Calculated properties

r2SCAN gives Ta4Tc (R-3m) a magnetic moment per atom of 0.00 μB per atom. r2SCAN predicts that Ba2Rh2Pb (C2/c) has a bulk modulus K of 52 GPa. r2SCAN predicts that Ca2InPN4 (Pmn21) has a hole polaron level depth (ε_pol − E_VBM) of 0.60 eV and an energy gain upon hole self-trapping of 0.15 eV. r2SCAN gives the (10-1) surface of Ti3Nb2Mo (P21/m) an E_surf of 2.15 J m-2. r2SCAN gives the (001) surface of Ruddlesden-Popper SrLa2Al2O7 (I4/mmm) an ionization potential (IP) of 4.26 eV. r2SCAN predicts that SrMn4O8 (I4/m) has a ΔEf of -2.23 eV per atom. r²SCANh predicts that Ba8MgZn15O24 (Fmm2) has a bandgap calculated with spin–orbit coupling (SOC) of 3.03 eV, a mass density of 6.53 g cm⁻³ and an energy above the lowest-energy combination of other phases of 27 meV per atom. r2SCAN gives Rb3Hg2Cl7 (I4/mmm) an average volume per atom of 31.2 A^3/atom. r²SCAN+U gives La3MoO6 (R-3) a calculated minimum vertical gap between the valence and conduction bands of 2.96 eV. r2SCAN predicts that GdHg3 (P63/mmc) has a shear modulus of elasticity of 18 GPa and a Young's modulus of 50 GPa. r²SCAN+U gives a neutral vacancy on the vanadium sublattice in Mg2VO3 (Immm) (μ_V at the V-rich limit) a formation energy E_f of 1.26 eV. r²SCAN+rVV10 predicts that Ca3PbS4 (Pmmm) has a mass density of 3.97 g cm⁻³, an energy above the lowest-energy combination of other phases of 18 meV per atom and a cohesive energy per atom of 4.76 eV per atom. r2SCAN gives the (30-31) D019 MoRh3 surface (P63/mmc) an E_surf of 2.75 J m-2. r2SCAN predicts that Ti7S12 (P-1) has an average volume per atom of 18.6 A^3/atom. Experimentally, Bi (R-3m) has a work function of 4.25 eV (photoelectric). r2SCAN predicts that the (0001) Bi-I surface has a workfunction of 4.05 eV. r²SCAN+rVV10 predicts that CuHg2AlTe4 (Pmn21) has a ΔEf of -0.27 eV per atom. r2SCAN predicts that Li3BN2 (I41/amd) has an ionisation energy of a hydrogen-like donor of 158.2 meV, a donor Bohr radius of 3.8 angstrom and an ε_static (point-charge screening) of 13.0. HSE06 gives celsian (BaAl2Si2O8) a calculated electronic band gap of 6.65 eV. HSE06 gives BaSrMgTeO6 (F-43m) a calculated electronic band gap of 4.34 eV. the study of adsorption in HSE06 (starting from r²SCAN's structures) gives the (001) surface of TaPdPt2 (Pmmn) a CO adsorption energy (HSE06) of -1.231 eV. r2SCAN predicts that the (2 1 1) L12 Pd3Sn surface has a workfunction of 4.53 eV. r2SCAN gives YMg5Pd6 (Cmmm) a bulk modulus K of 99 GPa. derived from HSE06, and from the study of self-trapping (r²SCAN+rVV10, with the carrier's self-interaction removed) predicts that NH4PbI3 (Pnma) has a calculated bandgap minus the depth of the self-trapped hole (STH) level of 2.19 eV. r²SCAN+U predicts that RhMo7(P2O7)8 (P-1) has a bulk modulus K of 64 GPa. r2SCAN predicts that FeCo5Ge3 (P63/mcm) has an rms group velocity of electrons at the Fermi energy of 2.26 10⁵ m/s. Experimentally, Sc5Sb3 (Pnma) has a formation enthalpy of -763.2 kJ/mol (powder, 298 K, high-temperature direct synthesis calorimetry). r2SCAN predicts that Sc5Sb3 (P63/mcm) has a ΔEf of -0.96 eV per atom. Experiment gives MgTi2O2(PO4)2 (P21/c) a band gap of 3.37 eV (powder, diffuse reflectance). HSE06 gives MgTi2O2(PO4)2 (P21/c) a calculated electronic band gap of 5.17 eV. derived from a search for surface states (r²SCAN) gives BeTe (F-43m) a surface band gap as a percentage of the bulk gap at the semi-local level of 84 %. r²SCAN+rVV10 predicts that TlAgTe (Pnma) has a mass density of 8.79 g cm⁻³, an energy above the lowest-energy combination of other phases of -11 meV per atom and a cohesive energy per atom of 2.92 eV per atom. r2SCAN predicts that LuRuO4 (P21/c) has a ΔEf of -2.22 eV per atom. HSEsol gives Be7CdSn8Sb16 (I-4) a calculated electronic band gap of 0.53 eV. RPBE predicts that the (4 1 0) HoRh4Si2 surface (Pnma) has an Ead of H using RPBE of -0.91 eV, a RPBE-calculated adsorption energy E_ads for CO of -1.976 eV and a relative adsorption energy Ead(H) − Ead(CO) at the RPBE level of 1.07 eV.